Cu2NiIr (space group Pmm2)
functional: r2SCAN+rVV10
volume: 12.0 Å^3/atom

In3Zn3Pt2PdZr3 (space group Imm2), at 20 GPa
functional: r2SCAN+SOC
volume: 15.9 Å^3/atom

NiV3 (space group Pm-3n)
functional: BEEF-vdW
volume: 12.8 Å^3/atom

Sc2Ru3Ni (space group R-3m)
functional: LDA
volume: 14.8 Å^3/atom

Nb2TaZrN4 (space group Pmm2)
functional: r2SCAN
volume: 10.9 Å^3/atom

alpha-MnSe
functional: r2SCAN
remark: not the ground state
volume: 20.5 Å^3/atom
experimental value: volume = 20.66 Å³/atom (diffraction)

Ba2SrLaO4 (space group C2/m)
functional: SOGGA
volume: 18.3 Å^3/atom

ZrOSe (space group P4/nmm)
functional: r2SCAN
volume: 15.0 Å^3/atom

Fe2Mn (space group Cmcm), +2.4% biaxial strain in the (100) plane
functional: r2SCAN
volume: 10.3 Å^3/atom

InAu2Y2 (space group Cmmm)
functional: PBEsol
volume: 22.9 Å^3/atom

GaV2C (space group P63/mmc), +3.6% uniaxial strain along [11-20]
functional: r2SCAN+SOC
volume: 12.0 Å^3/atom

TiTlAu3S4 (space group P-43m)
functional: PET-OMat-S (machine-learned potential)
volume: 25.6 Å^3/atom

YZr2Rh3 (space group P4/mmm)
functional: r2SCAN
volume: 18.6 Å^3/atom

W2TaC2 (space group C2/m)
functional: r2SCAN
volume: 11.9 Å^3/atom

GaNaH4 (space group F-43m)
functional: MACE-MPA-0 (machine-learned potential)
volume: 14.5 Å^3/atom
experimental value: GaNaH4 (Cmcm): volume = 13.32 Å³/atom (diffraction)

Cu2SO (space group Fmmm)
functional: LDA
volume: 13.5 Å^3/atom

Ga2AlZn3Y3La3 (space group Imm2)
functional: MACE-MPA-0 (machine-learned potential)
volume: 25.0 Å^3/atom

InScB2Sb4 (space group I-42m)
functional: MACE-MPA-0 (machine-learned potential)
remark: doubtful: it relaxed to a cell whose proportions differ from the given one's by over 8%
volume: 25.0 Å^3/atom

epsilon1-Cu3Ge (space group Pmmn), -0.5% uniaxial strain along [001]
functional: r2SCAN
volume: 12.4 Å^3/atom

Cs2Mg2Si2O7 (space group P-31m)
functional: TM
volume: 12.8 Å^3/atom

Pd4Ru2Sc3Zr3 (space group I4/mmm)
functional: HSE06
volume: 17.8 Å^3/atom

ordered Sc0.2Ga0.2Al0.6N (space group Imm2)
functional: LDA
volume: 11.1 Å^3/atom

SnGa4O8 (space group C2/m)
functional: MACE-MPA-0 (machine-learned potential)
volume: 12.0 Å^3/atom

Sn2BaGe2 (space group I4/mmm)
functional: mBEEF
volume: 28.4 Å^3/atom

Cu2Au (space group Immm)
functional: r2SCAN
volume: 13.6 Å^3/atom

In4N3Sb (space group R3m)
functional: r2SCAN
volume: 19.9 Å^3/atom

ZrHfN2O (space group I4mm), +0.5% uniaxial strain along [110]
functional: BEEF-vdW
volume: 17.8 Å^3/atom

GaZnCa (space group P63/mmc), at 0.5 GPa
functional: PBEsol
volume: 20.3 Å^3/atom

ordered In0.8Ga0.2As0.2Sb0.8 (space group R3m), at 3 GPa
functional: HISS
volume: 30.3 Å^3/atom

GaMg2 (space group P4/nmm)
functional: MACE-MPA-0 (machine-learned potential)
volume: 21.2 Å^3/atom
experimental value: GaMg2 (P-62c): volume = 20.15 Å³/atom (diffraction)

cubic NiAs2
functional: PBEsol
volume: 15.5 Å^3/atom
experimental value: volume = 16.01 Å³/atom (diffraction)

NiCoSrBaO6 (space group F-43m)
functional: PBEsol
volume: 11.2 Å^3/atom